{"compound": "KCuH3", "space_group": "I4/mmm", "method": "HSEsol", "volume per atom [A^3/atom]": 12.0}
{"compound": "cubic WCo7", "space_group": "Fm-3m", "method": "r²SCAN", "compression modulus [GPa]": 238}
{"compound": "Au4ZrS4", "space_group": "I-42m", "method": "HSE", "reflectivity at 589 nm [%]": 28.02, "refractive index at 589 nm": 3.195, "optical extinction coefficient at a wavelength of 589 nm": 0.394, "refractive index at 193 nm": 2.111, "optical extinction coefficient at a wavelength of 193 nm": 1.055}
{"compound": "MnFe3Si4", "space_group": "R3", "system": "+0.8% biaxial strain in the (0001) plane", "method": "GGA-PBEsol", "remark": "doubtful: the smearing may have much effect on the result", "largest on-site spin moment [μ_B]": 0.534}
{"compound": "tetragonal YNbO4", "space_group": "I41/a", "system": "at 2 GPa", "method": "GGA-PBEsol", "volume per atom [A^3/atom]": 11.9, "lab value": "YNbO4 (C2/c) at ambient pressure: volume 12.36 Å³/atom (diffraction)"}
{"compound": "triclinic C4H8N10O8", "space_group": "P-1", "method": "DFT-LDA", "remark": "doubtful", "hole effective mass (harmonic mean over directions) [m0]": 7.336}
{"compound": "orthorhombic Ta4Ga3Al", "space_group": "Pmm2", "system": "+1.5% uniaxial strain along [001], other dimensions held", "method": "MACE-MPA-0 (machine-learned potential)", "energy difference ΔE with respect to the unstrained lattice [meV/atom]": 3.380, "uniaxial stress σ (positive in tension) [GPa]": 4.294}
{"compound": "monoclinic BaGe2O3", "space_group": "C2/c", "system": "at 2 GPa", "method": "evGW0@PBEsol", "calculated E_g^dir [eV]": 3.119, "median optical transition energy [eV]": 7.343}
{"compound": "γ-MgH2", "space_group": "Pbcn", "system": "+0.8% uniaxial strain along [010]", "method": "GGA-PBEsol", "hole effective mass (harmonic mean over directions) [m0]": 1.115, "energy difference ΔE with respect to the unstrained lattice [meV/atom]": 0.108, "uniaxial stress σ (positive in tension) [GPa]": 0.559}
{"compound": "Cu2BiSbS2Cl4", "space_group": "Amm2", "method": "DD-r2SCANH", "calculated E_g^dir [eV]": 1.352, "median optical transition energy [eV]": 5.707}
{"compound": "CoCu2In4", "space_group": "R-3m", "method": "r²SCAN", "remark": "doubtful", "volume per atom [A^3/atom]": 18.5}
{"compound": "tetragonal Ti3Pd5", "space_group": "P4/mmm", "system": "+1.2% uniaxial strain along [100]", "method": "HSE03", "calculated E_g [eV]": 0.00}
{"compound": "hexagonal CuCo5Ge3", "space_group": "P6_3/mcm", "method": "GGA-PBEsol", "heat of formation [eV per atom]": -0.17}
{"compound": "RuIrO4", "space_group": "Cmmm", "system": "+3% uniaxial strain along [010]", "method": "r²SCAN", "lattice constant a [Å]": 6.540, "cell length b [Å]": 6.358, "length of lattice vector c [Å]": 3.117, "volumetric mass density [g/cc]": 9.155, "mean nearest-neighbour distance [Å]": 1.973, "smallest first-neighbour distance of ruthenium [Å]": 1.978}
{"compound": "monoclinic C4H9N7", "space_group": "P2_1/m", "system": "at 4 GPa", "method": "rev-vdW-DF2", "calculated E_g [eV]": 4.53}
{"compound": "TiMnIrRu", "space_group": "P4/nmm", "method": "HSE03", "average DOS within approximately ±0.4 eV of the Fermi level [states/eV per atom]": 0.431, "spin polarization near the Fermi level [%]": 53.07, "largest on-site spin moment [μ_B]": 4.173}
{"compound": "full-Heusler TiFe2Ge", "space_group": "Fm-3m", "method": "DFT-LDA", "polycrystalline longitudinal elastic wave velocity v_l [km s⁻¹]": 7.201, "polycrystalline shear wave velocity [km s⁻¹]": 4.079, "θ_D from elastic constants [K]": 600.6}
{"compound": "rhombohedral Ga2Al5P7", "space_group": "R3m", "system": "+1% uniaxial strain along [11-20]", "method": "SevenNet-l3i5+D3(BJ) (machine-learned potential)", "volume per atom [A^3/atom]": 20.2}
{"compound": "orthorhombic SrPd2AsP3", "space_group": "Imm2", "system": "+1.6% biaxial strain in the (010) plane, other dimensions held", "method": "r²SCAN", "average DOS within approximately ±0.2 eV of the Fermi level [states/eV per atom]": 0.189, "energy difference ΔE with respect to the unstrained lattice [meV/atom]": 6.811, "average in-plane stress (tensile positive) [GPa]": 3.178}
{"compound": "CaSn2Te3", "space_group": "P-3m1", "method": "BEEF-vdW", "compression modulus [GPa]": 36}
{"compound": "orthorhombic Hf2TiNi4Ge4", "space_group": "Immm", "method": "MACE-MPA-0 (machine-learned potential)", "polycrystalline shear modulus in the Voigt-Reuss-Hill approximation [GPa]": 81.00, "Young's modulus (Voigt–Reuss–Hill average) [GPa]": 208.0, "Poisson's ratio (Hill)": 0.284, "polycrystalline longitudinal elastic wave velocity v_l [km s⁻¹]": 5.295, "polycrystalline shear wave velocity [km s⁻¹]": 2.910, "θ_D from elastic constants [K]": 394.4}
{"compound": "monoclinic Ba2AlSnP", "space_group": "P2_1/m", "method": "DFT-LDA", "remark": "doubtful: the gap is so narrow that the bands may be crossed or inverted", "calculated E_g^dir [eV]": 0.197}
{"compound": "rhombohedral Li2CaPbCl6", "space_group": "R3", "method": "HSE", "lattice constant a [Å]": 6.819, "length of lattice vector c [Å]": 18.32, "volumetric mass density [g/cc]": 3.199, "mean nearest-neighbour distance [Å]": 2.556, "smallest first-neighbour distance of chlorine [Å]": 2.451, "distance from chlorine to the furthest atom in its first coordination sphere [Å]": 2.906}
{"compound": "monoclinic CaCr2S4", "space_group": "P2/m", "system": "spins parallel", "method": "GGA-PBEsol", "magnetic moment [μB per atom]": 0.86}